Computed values

Q: What does r²SCAN give for SnGa$_5$Y$_3$O$_{14}$ (space group P321)?
A: The tin 5s occupation number per atom is 0.6, the centre of gravity of the occupied Sn 5s states with respect to the top of the valence band is -5.92 eV, the tin 5p occupation number per atom is 0.9, the centre of gravity of the occupied Sn 5p states with respect to the top of the valence band is -3.38 eV, the oxygen 2p occupation number per atom is 5.0 and the centre of gravity of the occupied O 2p states with respect to the top of the valence band is -1.83 eV.

Q: What does r2SCAN+rVV10 give for EuI$_2$ (space group Pnma)?
A: The electron effective mass along [010] is 0.60 m_0, the conduction-band effective mass along c is 0.88 m_0 and the electron m* (∥ a) is 0.99 m_0.

Q: What does r²SCAN give for Sr2Pt3ZnGe4 (space group P-4m2)?
A: The intensity reflection coefficient at 450 nm is 52 %, the intensity reflection coefficient at 550 nm is 50 %, the intensity reflection coefficient at 633 nm is 58 % and the intensity reflection coefficient at 650 nm is 58 %.

Q: What does r2SCAN+U give for PuNiBa$_2$O$_6$ (space group Fm$\bar{3}$m)?
A: The width of the fully spin-polarized energy window below the VBM is 1.01 eV and the spin splitting between the conduction band edges is 1.04 eV.

Task: estimate the GW (G₀W₀@r2SCAN) result for WZn$_3$N$_4$ (space group Pmn2$_1$).
Answer: theoretical electronic band gap 3.77 eV
In experiments on WZn3N4 (Pmn21), the band gap is 4.0 eV (powder, diffuse reflectance).

Q: What does HSE06 give for elpasolite CrKCs$_2$F$_6$?
A: The theoretical min. direct gap is 5.95 eV.

Task: estimate the r2SCAN+rVV10 result for Sn$_3$PbBr$_8$ (space group R$\bar{3}$m).
Answer: energy separation between the two highest valence bands 0.06 eV

Task: estimate the r2SCAN+rVV10 result for Rb2PaAt6 (space group Fm-3m).
Answer: ΔE$_f$ -1.18 eV atom⁻¹

Q: What does r²SCAN give for TaCoAl5 (space group P4/mmm)?
A: The unscreened Drude plasma frequency ħω_p is 4.94 eV, the minimum unscreened plasma energy over polarizations is 3.63 eV, the lowest plasmon frequency is 17.80 eV, the solar absorptance of an opaque sample is 43 %, the VLT (10 nm film) is 28 % and the spectral width of the hyperbolic regime is 0.00 eV.

Task: estimate the r²SCAN result for CrY$_6$Ge$_2$S$_{14}$ (space group P1).
Answer: compression modulus 64 GPa

Q: What does r²SCAN give for GaAg (space group P$\bar{6}$m2)?
A: The ε$_1$ at 633 nm is -30 and the imaginary permittivity ε″ at 633 nm is 21.

Task: estimate the r²SCAN result for Cu$_2$Pt$_9$Rh (space group P4/mmm).
Answer: ΔE$_f$ -0.10 eV atom⁻¹

Q: What does HSE06 give for K3NaCr2Br9 (space group P-3m1)?
A: The theoretical min. direct gap is 0.43 eV.

Q: What does r2SCAN+rVV10 give for Np$_2$AgTl$_3$S$_6$ (space group C2/m)?
A: The ΔE$_f$ is -1.12 eV atom⁻¹.

Task: estimate the r2SCAN+U result for PuAgLiCl$_6$ (space group P$\bar{3}$1c).
Answer: principal EFG component V$_{zz}$ at the Cl site 7.47 ×10²¹ V/m², asymmetry parameter of the electric field gradient at Cl 0.72, Cl quadrupolar coupling magnitude 14.8 MHz and maximum chlorine nuclear quadrupole resonance (NQR) frequency 7.99 MHz

Task: estimate the r²SCAN result for Al$_3$GaSr (space group I4mm).
Answer: ε$_1$ at 633 nm 10 and imaginary permittivity ε″ at 633 nm 31

Q: What does r²SCAN give for AlOF (space group Pnma)?
A: The average atomic basin volume of aluminum from Bader analysis is 3.3 Å^3, the average atomic basin volume of oxygen from Bader analysis is 14.6 Å^3 and the average atomic basin volume of fluorine from Bader analysis is 12.9 Å^3.

Q: What does r²SCAN give for Eu$_4$LiB$_3$N$_6$ (space group Im$\bar{3}$m)?
A: The ħω_p is 0.82 eV, the rms band velocity at the Fermi level is 2.02 ×10⁵ m/s, the resistivity–mean free path product (ρλ) is 198 ×10⁻¹⁶ Ω m² and the degree of spin polarization of the current is 100 %.

Task: estimate the r2SCAN+rVV10 shifted to the HSE06 gap result for Cs2Li2NpSe4 (space group C2/m).
Answer: n(589 nm) at 5° from c 2.29, refractive index along the b axis at 589 nm 2.45 and refractive index (589 nm, nearly ⊥ bc plane) 2.51

Q: What does r²SCAN give for Ir$_5$Rh$_4$ (space group Immm)?
A: The interband ε$_2$ averaged over 800–2500 nm is 64.

Q: What does r2SCAN+rVV10 give for BaY5Bi6 (space group C2/m) (remark: metallic, and in good metals electrons carry most of the heat)?
A: The B/G ratio is 1.95, the longitudinal sound velocity is 3.42 km s⁻¹, the shear wave velocity is 1.88 km s⁻¹, the average sound speed v$_{avg}$ is 2.10 km s⁻¹, the Debye temperature is 195 K and the lower limit of lattice thermal conductivity is 0.39 W/m-K.

Q: What does r2SCAN+rVV10 give for CdRbBr$_3$ (space group Pnma)?
A: The closest Cd–Br contact distance is 2.66 Å and the closest Rb–Br contact distance is 3.43 Å.

Q: What does r2SCAN+rVV10 give for Hg$_2$RbBSe$_4$ (space group I222)?
A: The DOS effective mass m$_d$* of the conduction band is 0.17 m_0, the effective density of states for electrons at room temperature is 1.8e+18 cm^-3, the spacing of the two lowest CBs is 3.22 eV, the m$_h$* is 1.3 m_0, the m$_h$* (DOS) is 1.3 m_0 and the N$_V$ (300 K) is 3.6e+19 cm^-3.

Q: What does r²SCAN give for GaZrHf (space group Fmmm)?
A: The interband ε$_2$ averaged over 800–2500 nm is 30.

Q: What does r²SCAN give for Al$_2$MnTi$_5$ (space group I4/mmm)?
A: The 11 component of the elastic stiffness tensor in Voigt notation is 199 GPa, the 12 component of the elastic stiffness tensor in Voigt notation is 28.5 GPa, the 13 component of the elastic stiffness tensor in Voigt notation is 68.7 GPa, the 33 component of the elastic stiffness tensor in Voigt notation is 158 GPa, the 44 component of the elastic stiffness tensor in Voigt notation is 48.1 GPa and the 66 component of the elastic stiffness tensor in Voigt notation is 40.3 GPa.

Task: estimate the r2SCAN+U result for WPtCuO$_6$ (space group Pc).
Answer: theoretical electronic band gap 1.28 eV

Q: What does r2SCAN+rVV10 give for C$_{17}$H$_{23}$Cl$_2$N$_3$O$_2$Zn (space group P1)?
A: The B/G ratio is 1.91, the longitudinal sound velocity is 3.42 km s⁻¹, the shear wave velocity is 1.90 km s⁻¹, the average sound speed v$_{avg}$ is 2.11 km s⁻¹, the Debye temperature is 298 K and the lower limit of lattice thermal conductivity is 0.90 W/m-K.

Task: estimate the r²SCAN result for SnPtPmLi (space group F$\bar{4}$3m).
Answer: promethium 5d occupation number per atom 2.5, centre of gravity of the occupied Pm 5d states with respect to the top of the valence band -2.26 eV, platinum 5d occupation number per atom 9.0, centre of gravity of the occupied Pt 5d states with respect to the top of the valence band -3.19 eV, tin 5s occupation number per atom 1.4 and centre of gravity of the occupied Sn 5s states with respect to the top of the valence band -7.64 eV

Task: estimate the r²SCAN result for WV$_{14}$Zr (space group Cmmm).
Answer: net magnetic moment μ 0.00 μ_B/atom

Task: estimate the r²SCAN result for Cu$_4$Pt$_2$Sr$_3$ (space group C2/m).
Answer: unscreened Drude plasma frequency ħω_p 3.95 eV, minimum unscreened plasma energy over polarizations 3.25 eV, lowest plasmon frequency 7.31 eV, solar absorptance of an opaque sample 49 %, VLT (10 nm film) 37 % and spectral width of the hyperbolic regime 0.00 eV

Task: estimate the r²SCAN result for NiTi austenite (remark: metallic, and in good metals electrons carry most of the heat).
Answer: B/G ratio 5.06, longitudinal sound velocity 5.77 km s⁻¹, shear wave velocity 2.28 km s⁻¹, average sound speed v$_{avg}$ 2.59 km s⁻¹, Debye temperature 325 K and lower limit of lattice thermal conductivity 1.0 W/m-K
Measurements on NiTi (P21/m) find a Debye temperature of 356.5 K (polycrystal, calorimetric, relaxation calorimetry).

Q: What does r²SCAN give for Pd$_5$RhMg$_6$ (space group Cmmm)?
A: The small-sphere absorption in water over the 400–700 nm range is 26 μm²/μm³ and the small-sphere absorption in water over the 700–1350 nm range is 5.1 μm²/μm³.